Computed values

Calculations on Sn₃Ge₅ (tin germanide) (space group #6) with GGA-PBE yield a volume of 28.7 Å³/atom.
With GGA-PBEsol, we obtain for cubic BP (+1.2% biaxial strain in the (110) plane) an energy relative to the unstrained cell of 4.359 meV/atom and a mean in-plane stress, positive in tension of 5.075 GPa.
With PET-OMAD-S (machine-learned potential), we obtain for Ba₂SbI (space group #123) (+1.6% biaxial strain in the (001) plane) an energy relative to the unstrained cell of 4.298 meV/atom and a mean in-plane stress, positive in tension of 0.980 GPa.
Calculations on NbSeTe (space group #186) with rev-vdW-DF2 yield a formation energy of -0.64 eV/atom.
With GGA-PBE, we obtain for Cs2Zn3ZrF12 (space group R-3m) (+3.6% biaxial strain in the (0001) plane, other dimensions held) an energy relative to the unstrained cell of 14.43 meV/atom and a mean in-plane stress, positive in tension of 3.343 GPa.
With GGA-PBEsol, we obtain for kesterite Cu₂ZnSnSe₄ (+1.2% biaxial strain in the (001) plane) an energy relative to the unstrained cell of 1.333 meV/atom and a mean in-plane stress, positive in tension of 0.833 GPa.
With GGA-PBE, we obtain for ScBiFe₂O₆ (scandium bismuth iron oxide) (space group #146) a largest spin moment on one atom of 3.553 μB.
Calculations on 19H-SiC (space group #156) (+3% biaxial strain in the (0001) plane, other dimensions held) with Tersoff (force field) yield an energy relative to the unstrained cell of 32.99 meV/atom and a mean in-plane stress, positive in tension of 15.95 GPa.
Calculations on HgZnSeTe (space group #160) (-1% biaxial strain in the (10-10) plane) with SevenNet-l3i5 (machine-learned potential) yield a volume of 29.9 Å³/atom.
With LDA, we obtain for an isolated sheet of Ga₄TeSeS₂ (remark: doubtful) an ionization potential of 5.53 eV.
Calculations on the Ag-Cu-Au-Sn compound AgCuAu₂Sn₂ (space group #71) (+0.75% uniaxial strain along [001]) with GGA-PBE yield a volume of 19.9 Å³/atom.
With GGA-PBEsol, we obtain for MgZn₃Se₄ (magnesium zinc selenide) (space group #156) a lowest optical phonon at the zone centre (negative if imaginary) of 37.56 cm⁻¹, a mean electronic relative permittivity of 6.659 and a long-wavelength refractive index (mean over directions) of 2.580.
Calculations on 2H-CuGaO2 (space group P63/mmc) with GGA-PBEsol yield an electron effective mass of 0.47 m_e.
With GGA-PBEsol, we obtain for InAlP2 (space group R3m) (at 8 GPa) a volume of 20.9 Å³/atom.
Calculations on K₂TaNbO₆ (potassium tantalum niobium oxide) (space group #99) with GGA-PBEsol yield a calculated band gap of 1.58 eV. Experiment gives KTa0.5Nb0.5O3 (alloy) a band gap of 3.6 eV.
Calculations on SrCaCo₂O₅ (strontium calcium cobalt oxide) (space group #47) (-2.4% biaxial strain in the (001) plane, other dimensions held) with GGA-PBEsol yield a density of states within about 0.2 eV of the Fermi level of 0.627 states/eV per atom, a spin polarisation near the Fermi level of -84.27 %, a largest spin moment on one atom of 1.959 μB, an energy relative to the unstrained cell of 15.88 meV/atom and a mean in-plane stress, positive in tension of -9.669 GPa.
With GGA-PBEsol, we obtain for SnS₂ (tin sulfide) (space group #122) a density of 3.705 g/cm³, a mean distance to the nearest neighbour of 2.410 Å, a lattice constant c of 10.05 Å and a mean distance from the Sn site to its 4 nearest neighbours of 2.410 Å. In the lab, SnS2 (P-3m1) shows a density of 4.49 g/cm³.
Calculations on ScInAl₄N₆ (scandium indium aluminum nitride) (space group #8) with PW91 (remark: doubtful: it includes the strain energy of another functional's geometry) yield a formation energy of -1.24 eV/atom.
Calculations on SrPbTi2O6 (space group Fm-3m) with MACE-MPA-0 (machine-learned potential) yield a shear modulus (Hill average) of 96.79 GPa, a Young's modulus (Hill average) of 245.0 GPa, an elastic constant C11 of 293.5 GPa, an elastic constant C12 of 114.5 GPa, an elastic constant C44 of 102.0 GPa and a Poisson's ratio (Hill average) of 0.266.
With r²SCAN, we obtain for PbBiFeTiO6 (space group Imm2) (-1.5% biaxial strain in the (100) plane) a lattice constant a of 5.429 Å, a lattice constant b of 5.314 Å, a lattice constant c of 9.034 Å, a density of 7.848 g/cm³, a mean distance to the nearest neighbour of 1.979 Å and a shortest distance from Pb to its first shell of neighbours of 2.515 Å.
With GGA-PBEsol, we obtain for K₅CuSb₂ (potassium copper antimonide) (space group #166) (+2.4% biaxial strain in the (0001) plane, other dimensions held) (remark: without LO-TO splitting) a highest zone-center phonon of 243 cm-1.
With PET-MAD-S 1.6 (machine-learned potential), we obtain for Nb (space group Im-3m) a volume of 18.2 Å³/atom. As measured, it has a volume of 17.98 Å³/atom (diffraction).
With GGA-PBE, we obtain for CdFeTe₂ (cadmium iron telluride) (space group #115) (+2% biaxial strain in the (001) plane) a largest spin moment on one atom of 3.040 μB, an energy relative to the unstrained cell of 2.861 meV/atom and a mean in-plane stress, positive in tension of 0.789 GPa.
Calculations on TiZr2TaSe8 (space group C2/m) with GFN1-xTB (tight binding) (remark: doubtful: it relaxed to a cell whose proportions differ from the given one's by over 8%) yield a volume of 21.3 Å³/atom.